Computed values

Al3PAs2 (#119)
functional: HSE06@PBE
calculated Eg: 2.1 eV

CdZnSeTe (#156)
functional: r²SCAN
calculated Eg: 0.4 eV

SnGe (#51), (001) surface plane, H-capped slab of thickness 6.3 Å
functional: GGA-PBE
calculated Eg: 0.6 eV

TaV2W3 (Cmmm), (010) surface, 4.4 Å film
functional: DFT-LDA
calculated Eg: 0.0 eV

GaAl2As3 (#156), (11-20) surface plane, film thickness 4.0 Å
functional: optB88-vdW
calculated Eg: 1.9 eV

BaSiN2 (#64), (001) surface plane, film thickness 3.8 Å
functional: GGA-PBEsol
calculated Eg: 1.4 eV
observed: bulk BaSiN2 (Cmce): optical gap 4.1 eV (roughly, at an unstated temperature)

Sc2Al3In3O12 (R3)
functional: r2SCAN+rVV10
calculated Eg: 3.8 eV

NiPt, (110) surface slab, ~8 Å thick ({100} of the parent cubic lattice), outermost Pt replaced by Sn
functional: GGA-PBEsol
calculated Eg: 0.0 eV